Calculated properties

PET-OMAD-S (machine-learned potential) run on α-Bi finished: volume = 34.4 A^3/atom [expt.: volume 35.38 Å³/atom (diffraction)]
PET-OMat-S (machine-learned potential) run on MnFeNi (space group I4mm) finished: volume = 11.3 A^3/atom
DFT-PBEsol run on RhPd (space group P4/mmm, #123) finished: volume = 14.0 A^3/atom
PET-OMat-S (machine-learned potential) run on SnSi11 (space group C222), at 6 GPa finished: volume = 15.6 A^3/atom
r2SCAN+rVV10 run on ordered PbS0.25Se0.25Te0.5 (space group Pm, #6) finished: volume = 31.9 A^3/atom
r2SCAN+rVV10 run on 2H-WSe2 (space group P63/mmc, #194), (0001) plane strained biaxially by -2.25% finished: volume = 20.0 A^3/atom [expt.: unstrained WSe2 (P63/mmc): volume 20.15 Å³/atom (diffraction)]
DFT-PBEsol run on LaNi2Ge2 (space group I4/mmm, #139) finished: volume = 16.9 A^3/atom
PET-OMat-S (machine-learned potential) run on simple cubic Sb finished: volume = 29.6 A^3/atom [expt.: volume 31.55 Å³/atom (diffraction)]
DFT-PBEsol run on Zr5Al2C3 (space group R-3m, #166), (0001) plane strained biaxially by -3% finished: volume = 15.5 A^3/atom
DFT-PBEsol run on phenacite-type Ge3N4, P63 before optimization finished: volume = 12.4 A^3/atom
rev-vdW-DF2 run on ScGe2SbTe5 (space group P3m1, #156), (10-10) plane strained biaxially by +0.5% finished: volume = 29.3 A^3/atom
DFT-PBEsol run on CuIn2 (space group Amm2, #38), under 2 GPa finished: volume = 20.8 A^3/atom
SevenNet-0 (machine-learned potential) run on ordered In1.5Al0.5O3 (space group R3, #146), under uniaxial strain of +0.75% in the [1-100] direction finished: volume = 12.0 A^3/atom
DFT-PBE run on LaGdO2S (space group P3m1, #156), under uniaxial strain of +1.5% in the [11-20] direction finished: volume = 18.7 A^3/atom
rigid-ion Morse (force field) run on Ba3Ti2SnO9 (space group Pmm2), +0.8% uniaxial strain along [100] (remark: doubtful) finished: volume = 13.3 A^3/atom
DFT-PBE run on Si2GeP4 (space group P21/m, #11) finished: volume = 22.5 A^3/atom
DFT (r2SCAN) run on Na2Si2O5 (space group Ccc2) finished: volume = 13.7 A^3/atom [expt.: Na2Si2O5 (P21/c): volume 13.09 Å³/atom (diffraction)]
PET-OMat-S (machine-learned potential) run on VMn2Sn (space group Fm-3m, #225) finished: volume = 13.7 A^3/atom
MACE-MPA-0+D3(BJ) (machine-learned potential) run on MgZn2Te3 (space group P3m1) finished: volume = 30.2 A^3/atom
rigid-ion Morse (force field) run on Co2SiO4 (space group Fd-3m), +1% uniaxial strain along [001] finished: volume = 9.7 A^3/atom [expt.: unstrained Co2SiO4 (Pnma): volume 10.56 Å³/atom (300 K, diffraction)]
DFT-PBE run on ordered In0.5Ga0.5P (space group Pmn21, #31) finished: volume = 23.5 A^3/atom
SevenNet-0 (machine-learned potential) run on ordered Zr0.5Hf0.5O2 (space group P4/mmm, #123) finished: volume = 11.1 A^3/atom
PW91 run on Sn2Ge5Si5 (space group P1, #1) finished: volume = 24.6 A^3/atom
GFN1-xTB (tight binding) run on 2H-Ge, (10-10) plane strained biaxially by +2.4% finished: volume = 25.1 A^3/atom [expt.: unstrained Ge (Fd-3m): volume 22.63 Å³/atom (298 K, diffraction)]
CHGNet 0.3.0 (machine-learned potential) run on RhPt (space group P4/mmm, #123), (110) plane strained biaxially by -1.6% finished: volume = 14.9 A^3/atom
optB88-vdW run on ordered Cd0.25Hg0.25Zn0.5S (space group P3m1, #156) finished: volume = 23.4 A^3/atom
PET-OMat-S (machine-learned potential) run on NiRu (space group P4/mmm, #123) finished: volume = 12.3 A^3/atom
DFT-PBE run on YIn3N4 (space group Pm-3m, #221) finished: volume = 13.5 A^3/atom
SevenNet-0 (machine-learned potential) run on FeSi-type RuSi (space group P213, #198), (001) plane strained biaxially by +2.4% finished: volume = 13.1 A^3/atom
DFT-PBEsol run on HfNbO4 (space group P-4m2, #115), under 20 GPa finished: volume = 9.7 A^3/atom
DFT-PBEsol run on ordered Mg0.5Hg0.5S0.25Te0.75 (space group Pmm2, #25) finished: volume = 31.2 A^3/atom
DFT (r2SCAN) run on iodargyrite (AgI) finished: volume = 36.0 A^3/atom [expt.: volume 34.03 Å³/atom (diffraction)]